Calculated properties

When the Cs2Ge2Te5 (201) surface (P213, cubic) is calculated with r²SCAN+rVV10 (remark: perhaps lowered by a distortion), the surface energy is 0.23 J/m^2. We ran AMSET (on r²SCAN's bands) on Li2CdC2N4 (P-3m1, trigonal) (wavelength: 277, thickness: 2000, diameter: 50, bias: 3, gap: HSE06, bands: semilocal) and found that its electron mobility in the photodiode is 19.8 cm² V⁻¹ s⁻¹ and its μp in the photodiode is 6.7 cm² V⁻¹ s⁻¹. We ran r²SCAN+rVV10 on Pt5Hf4SnS20 (platinum hafnium tin sulfide) (C2/m, monoclinic) and found that its formation enthalpy is -0.98 eV per atom. When La2Mn2O7 (lanthanum manganese oxide) (Fd-3m, cubic) is calculated with r²SCAN+U, the formation enthalpy is -2.75 eV per atom. We ran r2SCAN on intermetallic RaAg (Cmcm, orthorhombic) and found that its logarithmic moment ω_log of the Eliashberg spectral function at the r2SCAN level is 6.0 meV and its product λ⟨ω²⟩ of EPC constant and mean square phonon frequency is 14 meV². We ran r2SCAN on ZnSnTcN3 (zinc tin technetium nitride) (C222, orthorhombic) and found that its mass density is 6.75 g/cc, its energy above the convex hull of competing phases is 281 meV atom⁻¹, its crystal binding energy relative to isolated atoms is 4.04 eV per atom and its DOS at the Fermi level is 0.27 per eV per atom. We ran HSE06 on ordered In0.5Al1.5S3 (R3, rhombohedral) and found that its net magnetic moment μ is 0.00 Bohr magnetons per atom. We ran r²SCAN+rVV10 on the (0001) surface of Al2SbTe (P-3m1) and found that its ionization energy is 4.70 eV. We ran r²SCAN+D4 on AsP (P63mc, hexagonal) and found that its computed Eg is 0.00 eV. In experiments on P0.5As0.5 (alloy, Cmce), the band gap is 0.26 eV (absorption edge from polarised infrared reflection). When the ordered Sn0.5Ge0.5Te (10-14) surface (R3m, rhombohedral) is calculated with r2SCAN, the surface energy is 0.19 J/m^2. We ran r²SCAN+rVV10 with independent particles and HSE06's gap, at long wavelengths on Ag3PTe4 (Pmn21, orthorhombic) and found that its zero-frequency birefringence at the independent-particle level is 0.117 and its static refractive index in the independent-particle approximation is 3.38. When intermetallic Re6RuOs (P-6m2, hexagonal) is calculated with r2SCAN, the energy above the convex hull of competing phases is 0 meV atom⁻¹ and the DOS at the Fermi level is 0.76 per eV per atom. When CsBaBi2O6 (cesium barium bismuth oxide) (Fm-3m, cubic) is calculated with r²SCAN+rVV10, the mass density is 8.14 g/cc, the energy above the convex hull of competing phases is 7 meV atom⁻¹, the crystal binding energy relative to isolated atoms is 4.20 eV per atom and the DOS at the Fermi level is 0.07 per eV per atom. We ran r2SCAN on Sc2In3Al3S12 (P312) and found that its computed min. direct gap is 2.77 eV. We ran r²SCAN+rVV10 on Cd2BiSbI4 (P2/m, monoclinic) (temperature: 300) and found that its r2SCAN-BTE phonon thermal conductivity at 300 K, maximised over all directions is 1.42 W/(m·K), its isotropic average of the lattice thermal conductivity tensor at 300 K without isotopic disorder (phonon Boltzmann equation, r2SCAN meta-GGA) is 0.99 W/(m·K), its four-phonon (4ph) share of scattering among the phonons responsible for heat transport at 300 K from the Peierls–Boltzmann equation in r2SCAN is 12.5 %, its Λ50 at 300 K (phonon BTE, r2SCAN) is 11.6 nm, its lattice contribution to the thermal conductivity along a at 300 K (Boltzmann transport, r2SCAN functional) is 1.26 W/(m·K) and its r2SCAN lattice thermal conductivity κL in the b direction at 300 K from the phonon Boltzmann equation is 1.42 W/(m·K). We ran HSE06 on AlGaHgSiAs4 (P-421m, tetragonal) and found that its computed Eg is 1.36 eV. When MoWO2S2 (Pmc21, orthorhombic) (temperature: 300) is calculated with r²SCAN+rVV10, the lattice thermal conductivity κL in the c direction at 300 K from the phonon BTE with the r2SCAN functional is 4.69 W/(m·K). When ScSe5 (Cmcm) is calculated with r²SCAN+rVV10, with independent particles, the extinction coefficient k of the film at 365 nm is 1.27 and the refractive index n of the film at 365 nm is 1.93. We ran r2SCAN on TaVRe2 (Fm-3m) and found that its shear elastic modulus is 148 GPa and its E is 381 GPa. We ran AMSET (on r²SCAN's bands) on alpha-hafnium molybdate and found that its electron mobility in the photodiode is 19.6 cm² V⁻¹ s⁻¹ and its μp in the photodiode is 1.9 cm² V⁻¹ s⁻¹. When intermetallic CsRb7Mg2Bi4 (Immm, orthorhombic) (temperature: 300) is calculated with Boltzmann equation in PET-MAD, on a structure that the potential relaxed and DFT didn't, the average phonon linewidth-to-frequency ratio at 300 K from the Boltzmann transport equation with a machine-learned interatomic potential is 11.92 %. When LaYIn2Bi4 (Pm) is calculated with r²SCAN+rVV10, the shear elastic modulus is 31 GPa and the E is 78 GPa. When rocksaline WMgN2 (temperature: 300) is calculated with Boltzmann equation in PET-MAD, on a structure that the potential relaxed and DFT didn't, the directionally averaged lattice contribution to the thermal conductivity at 300 K (MLFF + BTE) is 67.97 W/(m·K), the lattice contribution to the thermal conductivity at 300 K, maximum over all directions (Boltzmann transport, machine-learnt potential) is 85.10 W/(m·K), the κL along the lowest-κ direction at 300 K (MLIP, BTE) is 33.71 W/(m·K), the κL anisotropy (max/min) at 300 K from the phonon BTE with an ML potential is 2.52, the mean lattice contribution to the thermal conductivity at 300 K with all elements monoisotopic (Boltzmann equation, machine-learnt potential) is 77.61 W/(m·K) and the average phonon linewidth-to-frequency ratio at 300 K from the Boltzmann transport equation with a machine-learned interatomic potential is 0.41 %. We ran r²SCAN+rVV10 on a (210)-oriented surface of K2AgGaH6 (potassium silver gallium hydride) (Fm-3m, cubic) and found that its surface energy is 0.26 J/m^2. We ran r2SCAN on CuPbOTe (P4/nmm, tetragonal) and found that its transparency bandwidth above the lowest plasmon energy is 0.00 eV, its hyperbolic bandwidth is 0.09 eV, its C* is 14, its lightness in CIE L*a*b* colour space is 40, its CIELAB a* is 3 and its CIELAB b* is -14. We ran r²SCANh on zinc titanium nitride (Cm, monoclinic) and found that its formation enthalpy is -1.05 eV per atom. When Bi2AgPdTiNa (I212121, orthorhombic) is calculated with r2SCAN, the shear elastic modulus is 27 GPa and the E is 72 GPa. When BaThTe3 (barium thorium telluride) (Pnma, orthorhombic) (temperature: 300) is calculated with r2SCAN, the lattice thermal conductivity κL in the c direction at 300 K from the phonon BTE with the r2SCAN functional is 0.44 W/(m·K). We ran r2SCAN on copper monosulfide (F-43m, cubic) and found that its mass density is 4.61 g/cc, its energy above the convex hull of competing phases is 14 meV atom⁻¹, its crystal binding energy relative to isolated atoms is 3.69 eV per atom and its DOS at the Fermi level is 0.82 per eV per atom. When CuS (P63/mmc) is measured, the cohesive energy is 670.2 kJ/mol (standard enthalpy of atomisation at 298 K). When CuS (covellite, P63/mmc) is measured, the density is 4.6 g/cm³. When the InGe2P (010) surface (Pmn21, orthorhombic) is calculated with r²SCAN+rVV10, the ionization energy is 4.59 eV. When ThMo6Se2S6 (P-1) is calculated with r2SCAN, the formation enthalpy is -1.04 eV per atom. When SiPS (Pbam, orthorhombic) (temperature: 300) is calculated with Boltzmann equation in PET-MAD, on a structure that the potential relaxed and DFT didn't, the κC/(κP + κC) at 300 K (phonon BTE, ML potential) is 0.35 %, the four-phonon scattering rate normalized to the total rate for heat-carrying phonons at 300 K (BTE with MLP force constants) is 10.0 %, the Λ at κ_cum/κL = 0.5 (MLP-based phonon BTE, 300 K) is 63.4 nm, the lattice thermal conductivity κa at 300 K (Boltzmann transport, ML potential) is 13.38 W/(m·K), the MLIP-BTE κl ∥ b at 300 K is 14.30 W/(m·K) and the lattice thermal conductivity κL in the c direction at 300 K from the phonon BTE with a machine learning interatomic potential is 39.70 W/(m·K).